Computed values

hybrid DFT (HSE06) run on La2FeAlO6 (space group R-3) (remark: not the ground state) finished: largest local spin magnetic moment μ_spin = 4.052 Bohr magnetons
DFT-PBEsol run on Rb2AgSbI6 (space group P4/mmm) finished: V/N = 41.6 Å³ per atom
DFT (r2SCAN) run on triclinic La4 O12 Ti2 V1 (space group P-1, no. 2) finished: total magnetic moment per atom = 0.05 μB/atom
DFT (r2SCAN) run on Ga2InBAs4 (space group Pm), +2.4% biaxial strain in the (001) plane finished: longest B–neighbour distance in the first coordination sphere = 2.333 Å, strain perpendicular to the (001) plane = -1.279 %
PET-MAD-S 1.6 (machine-learned potential) run on TiHfSi (space group P63/mmc) finished: V/N = 16.7 Å³ per atom
PBE+D3(BJ) run on hexagonal Nb1 S1 Te1 (space group P-6m2, no. 187) finished: electronic DOS in a window of about ±0.2 eV centered on the Fermi energy = 1.161 states/eV per atom
DFT-PBE run on trigonal Co7 Mg1 O8 (space group P3m1, no. 156), under uniaxial strain of +1.5% in the [0001] direction (remark: not the ground state) finished: V/N = 11.9 Å³ per atom
RPBE+D3 run on cubic B3 In1 P4 (space group P-43m, no. 215) finished: V/N = 14.9 Å³ per atom
DFT (r2SCAN) run on monoclinic K2 Nb1 O6 Ta1 (space group Pm, no. 6) finished: V/N = 12.8 Å³ per atom
DFT-PBEsol run on orthorhombic Ge1 O8 Si3 (space group Cmmm, no. 65), +2.4% isotropic strain within the (001) plane finished: hole effective mass (harmonic mean over directions) = 1.341 m_e, total energy per atom referenced to zero strain = 12.25 meV/atom, mean in-plane stress σ∥ (positive = tensile) = 9.783 GPa
DFT-PBE run on orthorhombic Co1 Ni1 Pd1 Pt1 (space group Pmmm, no. 47) finished: electronic DOS in a window of about ±0.2 eV centered on the Fermi energy = 1.413 states/eV per atom, average Fermi velocity = 2.729 10⁵ m/s, spin polarization around the Fermi energy = -70.51 %, largest local spin magnetic moment μ_spin = 2.018 Bohr magnetons
LAK run on tetragonal Pb2InTaO6 (lead indium tantalate) (space group I4/m, no. 87) finished: calculated min. direct gap = 3.080 eV
SevenNet-0 (machine-learned potential) run on trigonal Co1 Mn1 Pd1 (space group P3m1, no. 156) finished: V/N = 12.2 Å³ per atom
PET-OMat-S (machine-learned potential) run on tetragonal Ga1 Na1 Se2 (space group I4/mcm, no. 140) finished: V/N = 24.0 Å³ per atom
GFN1-xTB (tight binding) run on tetragonal As2 In4 N1 P1 (space group I-4, no. 82) finished: bulk modulus B = 60 GPa
PBE+D3(BJ) run on monoclinic Hf1 S8 Sn3 (space group C2/m, no. 12), +0.5% isotropic strain within the (100) plane finished: calculated Eg = 0.41 eV
DFT (LDA) run on triclinic S4 Se2 Zr3 (space group P-1, no. 2) finished: calculated Eg = 0.54 eV
MACE-MPA-0 (machine-learned potential) run on AlB2-type scandium diboride finished: lowest zone-center optical phonon frequency (negative if imaginary) = 374.7 cm^-1
PET-OMat-S (machine-learned potential) run on monoclinic Sb2S3 (antimony trisulfide) (space group C2/m, no. 12) (remark: doubtful: it includes the strain energy of another functional's geometry) finished: E_f = -0.20 eV/atom [lab value: Sb2S3 (amorphous): formation enthalpy = -147 kJ/mol (298 K)]
DFT-PBEsol run on Mo1 Se4 V1, 2D sheet, cell parameters taken from WMoSe4 finished: total magnetic moment per atom = 0.00 μB/atom
DFT-PBE run on monoclinic NiWO4 (nickel tungstate) (space group P2/c, no. 13), +0.75% isotropic strain within the (001) plane finished: calculated Eg = 0.67 eV [lab value: NiWO4 (P2/c): optical gap = 3.0 eV (from a Tauc plot that assumes an indirect gap, at room temperature, by optical absorption, on a platelet of compacted powder)]
MACE-MPA-0 (machine-learned potential) run on Sc2InGaSe6 (space group P-6m2) finished: bulk modulus B = 55 GPa
MACE-MPA-0 (machine-learned potential) run on rhombohedral Ga3 Lu1 O6 (space group R3, no. 146) finished: G_VRH = 68.75 GPa, aggregate Young's modulus Y (VRH) = 182.4 GPa, C11 = 302.5 GPa, C12 = 157.2 GPa, C13 = 105.7 GPa, C33 = 252.0 GPa
DFT (LDA) run on monoclinic Ga1 In2 N4 Y1 (space group Pm, no. 6) finished: me* = 0.12 m_e
RPBE run on monoclinic InTe (indium monotelluride) (space group C2/m, no. 12) (remark: doubtful: the gap is so narrow that the bands may be crossed or inverted) finished: calculated Eg = 0.14 eV [lab value: InTe (tetragonal TlSe-type, I4/mcm): band gap = 0.4 eV (77 K, scanning tunnelling spectroscopy)]
DFT-PBE run on cubic C1 Hf2 N1 (space group Fd-3m, no. 227) finished: calculated Eg = 0.00 eV
PW91 run on rhombohedral Mo1 W1 Zn12 (space group R-3m, no. 166), (0001) plane strained biaxially by -4.5%, remaining dimensions unchanged finished: total magnetic moment per atom = 0.03 μB/atom
DFT-PBEsol run on rhombohedral Al2 As5 In5 P2 (space group R3m, no. 160) finished: V/N = 25.8 Å³ per atom
rev-vdW-DF2 run on rhombohedral Bi2 Ge1 Te4 (space group R-3m, no. 166), under an applied pressure of 1.5 GPa finished: me* = 0.12 m_e
vdW-DF-C09 run on CdSnTeSe (space group P-6m2), on the lattice of CdGeTeSe (remark: doubtful) finished: electronic DOS in a window of about ±0.2 eV centered on the Fermi energy = 0.097 states/eV per atom
CHGNet 0.3.0 (machine-learned potential) run on rhombohedral Cr1 Fe1 Lu1 O4 (space group R3m, no. 160) finished: bulk modulus B = 126 GPa
MACE-MPA-0 (machine-learned potential) run on orthorhombic Ni3 Pt1 (space group Cmmm, no. 65), sheared by +4.5% between the [010] and [100] axes finished: total energy per atom referenced to zero strain = 9.910 meV/atom, stress in shear = 5.727 GPa